{"compound": "Ti8Ga4C3N", "space_group": "P-3m1", "method": "DFT-r2SCAN", "shear modulus of elasticity [GPa]": 120, "Young's modulus [GPa]": 287, "Poisson's ratio": 0.19, "density [g/cm³]": 5.50, "bulk modulus [GPa]": 155, "universal anisotropy index A^U": 0.01}
{"compound": "TiMoZn4", "space_group": "F-43m", "method": "DFT-r2SCAN", "shear modulus of elasticity [GPa]": 89.8, "Young's modulus [GPa]": 225, "Poisson's ratio": 0.25, "density [g/cm³]": 7.99, "bulk modulus [GPa]": 152, "universal anisotropy index A^U": 0.00}
{"compound": "thiourea (CH4N2S)", "space_group": "Pnma", "measured": "bulk modulus 8 GPa (single crystal, 293 K, from the Brillouin elastic constants of Benoit & Chapelle)", "method": "r2SCAN+rVV10", "shear modulus of elasticity [GPa]": 5.3, "Young's modulus [GPa]": 13.9, "Poisson's ratio": 0.31, "density [g/cm³]": 1.53, "bulk modulus [GPa]": 12.1, "universal anisotropy index A^U": 4.9}
{"compound": "Ba2Mg3AlSn4", "space_group": "P-4m2", "method": "DFT-r2SCAN", "shear modulus of elasticity [GPa]": 22.3, "Young's modulus [GPa]": 56.8, "Poisson's ratio": 0.28, "density [g/cm³]": 4.91, "bulk modulus [GPa]": 42.1, "universal anisotropy index A^U": 0.64}
{"compound": "Li2In2GeS6", "space_group": "Cc", "measured": "density 3.444 g/cm³ (monoclinic, calculated from X-ray cell)", "method": "DFT-r2SCAN", "shear modulus of elasticity [GPa]": 18.2, "Young's modulus [GPa]": 45.3, "Poisson's ratio": 0.24, "density [g/cm³]": 3.34, "bulk modulus [GPa]": 28.7, "universal anisotropy index A^U": 0.28}
{"compound": "CuGaCr4S8", "space_group": "F-43m", "method": "DFT-r2SCAN", "shear modulus of elasticity [GPa]": 48.0, "Young's modulus [GPa]": 124, "Poisson's ratio": 0.29, "density [g/cm³]": 4.04, "bulk modulus [GPa]": 96.9, "universal anisotropy index A^U": 0.10}
{"compound": "IrNb9S20", "space_group": "P-1", "method": "r2SCAN+rVV10", "shear modulus of elasticity [GPa]": 29.4, "Young's modulus [GPa]": 71.6, "Poisson's ratio": 0.22, "density [g/cm³]": 4.70, "bulk modulus [GPa]": 34.4, "universal anisotropy index A^U": 3.7}
{"compound": "Zr2ZnAl", "space_group": "P4/mmm", "method": "DFT-r2SCAN", "shear modulus of elasticity [GPa]": 26.3, "Young's modulus [GPa]": 73.0, "Poisson's ratio": 0.39, "density [g/cm³]": 6.09, "bulk modulus [GPa]": 109, "universal anisotropy index A^U": 45}
{"compound": "Hg2Zn2OF6", "space_group": "Fd-3m", "method": "DFT-r2SCAN", "shear modulus of elasticity [GPa]": 29.6, "Young's modulus [GPa]": 81.8, "Poisson's ratio": 0.38, "density [g/cm³]": 7.76, "bulk modulus [GPa]": 114, "universal anisotropy index A^U": 0.07}
{"compound": "DyMn2", "space_group": "Cmcm", "measured": "DyMn2 (C15, Fd-3m): bulk modulus 63.2 GPa", "method": "DFT-r2SCAN", "shear modulus of elasticity [GPa]": 41.7, "Young's modulus [GPa]": 99.7, "Poisson's ratio": 0.20, "density [g/cm³]": 7.77, "bulk modulus [GPa]": 54.5, "universal anisotropy index A^U": 0.09}
{"compound": "La3ON2", "space_group": "Immm", "method": "DFT-r2SCAN", "shear modulus of elasticity [GPa]": 70.0, "Young's modulus [GPa]": 178, "Poisson's ratio": 0.27, "density [g/cm³]": 7.06, "bulk modulus [GPa]": 132, "universal anisotropy index A^U": 0.04}
{"compound": "Sr2Ir2O7", "space_group": "Fd-3m", "method": "DFT-r2SCAN", "shear modulus of elasticity [GPa]": 83.4, "Young's modulus [GPa]": 215, "Poisson's ratio": 0.29, "density [g/cm³]": 7.86, "bulk modulus [GPa]": 172, "universal anisotropy index A^U": 0.24}
{"compound": "Y6C2PTe3", "space_group": "C2/m", "method": "DFT-r2SCAN", "shear modulus of elasticity [GPa]": 57.5, "Young's modulus [GPa]": 141, "Poisson's ratio": 0.22, "density [g/cm³]": 5.70, "bulk modulus [GPa]": 85.3, "universal anisotropy index A^U": 0.20}
{"compound": "FeNiPt2", "space_group": "Pmmm", "measured": "FeNiPt2 (ferronickelplatinum, P4/mmm): density 15.39 g/cm³ (calculated from X-ray cell)", "method": "DFT-r2SCAN", "shear modulus of elasticity [GPa]": 92.3, "Young's modulus [GPa]": 244, "Poisson's ratio": 0.32, "density [g/cm³]": 15.5, "bulk modulus [GPa]": 224, "universal anisotropy index A^U": 0.70}
{"compound": "Mg3GaSn4", "space_group": "Pmmm", "method": "DFT-r2SCAN", "shear modulus of elasticity [GPa]": 8.7, "Young's modulus [GPa]": 24.7, "Poisson's ratio": 0.42, "density [g/cm³]": 5.50, "bulk modulus [GPa]": 51.1, "universal anisotropy index A^U": 1.2}
{"compound": "Ca6ZnIn5", "space_group": "Cmmm", "method": "DFT-r2SCAN", "shear modulus of elasticity [GPa]": 23.1, "Young's modulus [GPa]": 57.6, "Poisson's ratio": 0.24, "density [g/cm³]": 4.39, "bulk modulus [GPa]": 37.6, "universal anisotropy index A^U": 2.6}
{"compound": "TiFeRh6", "space_group": "P4/mmm", "method": "DFT-r2SCAN", "shear modulus of elasticity [GPa]": 131, "Young's modulus [GPa]": 335, "Poisson's ratio": 0.28, "density [g/cm³]": 10.9, "bulk modulus [GPa]": 249, "universal anisotropy index A^U": 0.62}
{"compound": "ScPdSn", "space_group": "P-62m", "method": "DFT-r2SCAN", "shear modulus of elasticity [GPa]": 52.7, "Young's modulus [GPa]": 137, "Poisson's ratio": 0.30, "density [g/cm³]": 7.69, "bulk modulus [GPa]": 112, "universal anisotropy index A^U": 0.41}
{"compound": "CsMnPO3F3", "space_group": "P21", "method": "r2SCAN+U", "shear modulus of elasticity [GPa]": 19.2, "Young's modulus [GPa]": 48.4, "Poisson's ratio": 0.26, "density [g/cm³]": 3.77, "bulk modulus [GPa]": 31.7, "universal anisotropy index A^U": 0.56}
{"compound": "In5Ga4", "space_group": "C2/m", "method": "DFT-r2SCAN", "shear modulus of elasticity [GPa]": 7.6, "Young's modulus [GPa]": 21.7, "Poisson's ratio": 0.42, "density [g/cm³]": 6.76, "bulk modulus [GPa]": 44.9, "universal anisotropy index A^U": 4.0}
{"compound": "TaNb6W", "space_group": "P4/mmm", "method": "DFT-r2SCAN", "shear modulus of elasticity [GPa]": 33.7, "Young's modulus [GPa]": 95.6, "Poisson's ratio": 0.42, "density [g/cm³]": 10.8, "bulk modulus [GPa]": 192, "universal anisotropy index A^U": 1.4}
{"compound": "Sc2Ir2Ga3", "space_group": "C2/m", "method": "DFT-r2SCAN", "shear modulus of elasticity [GPa]": 56.0, "Young's modulus [GPa]": 147, "Poisson's ratio": 0.32, "density [g/cm³]": 9.56, "bulk modulus [GPa]": 129, "universal anisotropy index A^U": 0.80}
{"compound": "Ca3Au4", "space_group": "R-3", "method": "DFT-r2SCAN", "shear modulus of elasticity [GPa]": 17.8, "Young's modulus [GPa]": 48.4, "Poisson's ratio": 0.36, "density [g/cm³]": 9.29, "bulk modulus [GPa]": 58.4, "universal anisotropy index A^U": 0.43}
{"compound": "Ba2Mg3Ga", "space_group": "R-3m", "method": "DFT-r2SCAN", "shear modulus of elasticity [GPa]": 15.9, "Young's modulus [GPa]": 39.8, "Poisson's ratio": 0.25, "density [g/cm³]": 3.72, "bulk modulus [GPa]": 26.4, "universal anisotropy index A^U": 0.04}